Calculations on AlGaN2 (space group P-4m2) with r2SCAN yield a lattice constant a of 3.138 Å, a lattice constant c of 8.851 Å, a density of 4.753 g/cm³, a mean distance to the nearest neighbour of 1.912 Å and a shortest distance between two atoms of 1.893 Å.

Calculations on the Cd_Ga defect in B2 NiGa (space group Pm-3m) (on 1 of 16 sublattice sites) with PBE yield a lattice constant a of 2.935 Å, a mean distance from the doped site to its 8 nearest neighbours of 2.652 Å and a change in volume per atom of 1.413 %.

Experiment gives bulk InSe (rhombohedral, R3m) a smallest direct gap of 1.35 eV. With HSE06, we obtain for a sheet of γ-InSe (space group R3m) (3 layers) a calculated smallest direct gap of 1.516 eV.

With PBE, we obtain for CdZn(11-20) surface (space group P-6m2) (7.3 Å slab) a work function of 4.0 eV.

With PBEsol+D3, we obtain for InAlO3(10-10) surface (space group P6_3/mmc) (11.3 Å slab) an electron affinity of 4.4 eV.

With r2SCAN, we obtain for HfZr2N3(0 0 1) surface (space group I4/mmm) (20.6 Å slab) (remark: doubtful: it includes the strain energy of another functional's geometry) a surface energy of 1.7 J/m2.

With PBE, we obtain for the neutral V_Cd defect (site 1 of 3) in MgCd (space group P3m1) (24-atom supercell, Mg-rich conditions) (remark: doubtful) a defect formation energy of 0.5 eV.

With PBE, we obtain for a (100) surface slab of PtPd (≈9-Å-thick layer, film plane {111} in the underlying cubic frame, outermost Pd exchanged for Co) a work function of 5.3 eV.

In experiments on undoped InGaP2 (alloy, F-43m), the band gap is 1.9 eV (295 K). With PBE, we obtain for the Cd_Ga defect (site 3 of 3) in InGaP2 (space group P3m1) (11.1% Cd substitution) a calculated widest gap near the Fermi level of 0.461 eV and a calculated gap between filled and empty levels of 0.000 eV.

With PBEsol, we obtain for Si2GeSn(11-20) surface (space group P3m1) (6.2 Å layer with hydrogen surface passivation) (remark: doubtful: it includes the strain energy of another functional's geometry) a surface energy relative to the bulk and H2 molecules of 0.220 J/m².

With PBE, we obtain for the Ba_La defect in tetragonal LaC2 (on 1 of 8 sublattice sites) a lattice constant a of 3.992 Å, a lattice constant c of 6.641 Å, a mean distance from the doped site to its 10 nearest neighbours of 2.942 Å and a change in volume per atom of 3.252 %.

With PBEsol, we obtain for Pb2GeSiO8 (space group I-4) a density of 8.088 g/cm³, a mean distance to the nearest neighbour of 1.804 Å, a lattice constant a of 4.865 Å, a lattice constant c of 11.16 Å and a mean distance from Pb to its 8 nearest neighbours of 2.295 Å.

With PBEsol, we obtain for a sheet of TiSn2S3Se3 a mean distance to the nearest neighbour of 2.518 Å, a height between the outermost atoms of 2.964 Å, a lattice constant a of 6.350 Å, a mean distance from Ti to its 6 nearest neighbours of 2.524 Å and a mean distance from Sn to its 6 nearest neighbours of 2.637 Å.

Calculations on the Al_Zn defect (site 1 of 2) in CdZn2Te3 (space group P6_3mc) (on 1 of 12 sublattice sites) with PBEsol (remark: doubtful) yield a net spin moment of the cell of 0.109 μB and a largest spin moment on one atom of 0.021 μB.

Calculations on the neutral V_Se defect in SrSe (space group Fm-3m) (supercell of 32 atoms) with r2SCAN yield a largest spin moment on one atom of 0.000 μB.

With PBEsol, we obtain for the Ge_B defect in Li3BS3 (space group Pnma) (on 1 of 4 sublattice sites) a net spin moment of the cell of 1 μB and a largest spin moment on one atom of 0.155 μB.

When OsS2 (Pa-3) is measured, the volume is 14.79 Å³/atom (diffraction). With r2SCAN, we obtain for erlichmanite (OsS2) a volume of 15 Å³/atom.

With PBE, we obtain for In3P2As (space group P3m1) (remark: doubtful: it includes the strain energy of another functional's geometry) an energy of formation of -0.2 eV/atom.

Calculations on the Ni_W defect in W (on 1 of 32 sublattice sites) with RPBE yield a density of states within about 0.4 eV of the Fermi level of 0.531 states/eV per atom.

With EAM (force field), we obtain for AuAg3(11-20) surface (space group R-3m) (8.8 Å slab) a surface energy of 1.1 J/m2.

Calculations on PbCdSSe(11-20) surface (space group R3m) (6.3 Å slab) with r2SCAN yield a calculated smallest direct gap of 1.967 eV.

Measurements on bulk GaSe (layered) find a band gap of 2.05 eV (300 K, direct). Calculations on GaSe(10-10) surface (space group P6_3/mmc) (16.3 Å slab) with revPBE+D3(BJ) yield a calculated band gap of 0.0 eV.

With LDA, we obtain for the Zn_Mg defect (site 1 of 2) in Mg2SnSiN4 (space group I-4) (on 1 of 8 sublattice sites) a calculated widest gap near the Fermi level of 2.168 eV and a calculated gap between filled and empty levels of 2.168 eV.

With LAK, we obtain for Y2ScAlO6(11-20) surface (space group P-6m2) (7.0 Å slab) (remark: doubtful: it includes the strain energy of another functional's geometry) a surface energy of 1.2 J/m2.

Calculations on PtNi2(10-11) surface (space group P-3m1) (8.5 Å slab) with PBEsol yield a density of states within about 0.2 eV of the Fermi level of 1.618 states/eV per atom, a spin polarisation near the Fermi level of -65.94 % and a largest spin moment on one atom of 0.804 μB.

Calculations on the neutral V_As defect in tetragonal CuMnAs (space group P4/nmm) (24-atom simulation cell, with respect to the elemental phases) with MACE-MPA-0 (machine-learned potential) yield a defect formation energy of 1.4 eV.

Calculations on an atomically thin sheet of BiTeCl (space group P6_3mc) (thickness 1 layer) with r²SCAN+D3(BJ) (remark: doubtful) yield a hole mass (harmonic mean over directions) of 0.610 m_e.

With PBE, we obtain for ZnLa2P2Te(11-20) surface (space group P-6m2) (9.2 Å slab) an ionization energy of 4.5 eV.

With PET-OMat-S (machine-learned potential), we obtain for the neutral Ge_Si defect (site 2 of 3) in Si3C2Ge (space group P2_1) (24-atom simulation cell, with respect to the elemental phases) a defect formation energy of 0.7 eV.

With HSE06, we obtain for SnSi5(0 1 0) surface (space group Imm2) (17.8 Å layer with hydrogen surface passivation) a calculated smallest direct gap of 1.116 eV.

Calculations on the Cl_O defect (next to 1 Al and 2 Nb) in AlNbO4 (space group Pbcn) (on 1 of 32 sublattice sites) with r2SCAN yield a substitution energy of 4.5 eV.

When AlBO3 (R-3c) is measured, a = 4.464, c = 13.745 Å (diffraction). Calculations on calcite-type AlBO3 with PBE yield a lattice constant a of 4.506 Å and a lattice constant c of 13.90 Å.